Simulation summary

According to hybrid DFT (HSE06), Ca4Ta6O19 (#197) has an εs of 36.2. According to r2SCAN+rVV10, with HSE06's ε∞, CsHgF4 (#15) has an εs of 6.0. At the DFT (r2SCAN) level, NaSbSe2 (#15) shows an εs of 29.9. At the DFT (r2SCAN) level, KCuMgSiS4 (Pc) shows an εs of 7.6. At the DFT (r2SCAN) level, Sr4GeSiB4O14 (P1) shows an εs of 8.2. At the r2SCAN+rVV10 level, NaBi3S5 (#2) shows an εs of 82.0. At the r2SCANh level, ScSbS3 (#62) shows an εs of 21.0. At the DFT (r2SCAN) level, Nd2Zr3O9 (P-1) shows an εs of 31.6. According to r2SCAN+rVV10, MgIn3AsSe4 (#160) has an εs of 8.9. At the DFT (r2SCAN) level, YAlN2 (#152) shows an εs of 17.6. At the DFT (r2SCAN) level, KNaNbOF5 (Pna21) shows an εs of 5.6. According to DFT (r2SCAN), rhombohedral lead zirconium oxide (#161) has an εs of 58.7. Measurements on PbZrO3 (Pbam) find a static permittivity of 80 (polycrystal, 98% dense, 300 K, infrared reflectivity fit and submillimetre transmission).